compound; space group; experiment; theory; remark; result
hessite (Ag2Te); -; -; HSE06 hybrid DFT; -; calculated min. direct gap 0.16 eV
Cs2Ga2O(BO3)2; C2221; -; HSE06 hybrid DFT; -; calculated min. direct gap 5.39 eV
Li2SiTeS2; Cmc21; -; HSE06 hybrid DFT; -; "calculated min. direct gap 3.30 eV; calculated band gap in the presence of spin-orbit coupling 3.23 eV"
Sn2GeO6; P21/c; -; HSE06 hybrid DFT; -; "calculated min. direct gap 2.93 eV; calculated band gap in the presence of spin-orbit coupling 2.94 eV"
GaAsO4; Imma; -; HSE06 hybrid DFT; -; calculated min. direct gap 3.70 eV
CsTaSiS5; P-1; -; HSEsol; -; "calculated min. direct gap 1.63 eV; calculated band gap in the presence of spin-orbit coupling 1.63 eV; mass per unit volume 4.01 g/cm^3; formation energy with respect to competing phases 9 meV per atom"
Sm2Zr2O5SeS; C2/m; -; HSE06 hybrid DFT; 4f levels left out; "calculated min. direct gap 2.99 eV; calculated band gap in the presence of spin-orbit coupling 2.87 eV"
TmCuO2; R-3m; -; HSE06 hybrid DFT; 4f levels left out; "calculated min. direct gap 4.05 eV; calculated band gap in the presence of spin-orbit coupling 3.94 eV"
KSnP; R3m; -; HSE06+D3; -; "calculated min. direct gap 1.85 eV; mass per unit volume 3.77 g/cm^3"
ScInI6; P-31m; -; HSE06 hybrid DFT; -; "calculated min. direct gap 2.38 eV; calculated band gap in the presence of spin-orbit coupling 2.01 eV"
Ta2O5; I41/amd; Ta2O5 (Amm2): band gap = 4.0 eV (powder, diffuse reflectance); HSE06 hybrid DFT; -; calculated min. direct gap 4.31 eV
Cd5Zn(OH)S5Cl; P21/m; -; HSE06+D3; -; "calculated min. direct gap 2.52 eV; calculated band gap in the presence of spin-orbit coupling 2.50 eV; mass per unit volume 4.63 g/cm^3; formation energy with respect to competing phases 33 meV per atom"
RbSiF5; Cm; -; HSE06 hybrid DFT; -; calculated min. direct gap 7.76 eV
Ca3HgZn2Al10Te20; P1; -; HSE06 hybrid DFT; -; calculated min. direct gap 2.33 eV
HgZnBeTe3; Imm2; -; HSE06 hybrid DFT; -; "calculated min. direct gap 1.69 eV; calculated band gap in the presence of spin-orbit coupling 1.41 eV"
TaW2ReS8; Cm; -; HSE06 hybrid DFT; -; calculated min. direct gap 2.08 eV